Experiment gives Fe4O5 (Cmcm) a volume of 9.94 Å³/atom (diffraction). When Fe₄O₅ (iron oxide) (Cmcm) is calculated with r2SCANh, the V/N is 9.8 Å³ per atom.

When MgMnPt intermetallic (P4/nmm) is calculated with r2SCAN, the V/N is 16.1 Å³ per atom.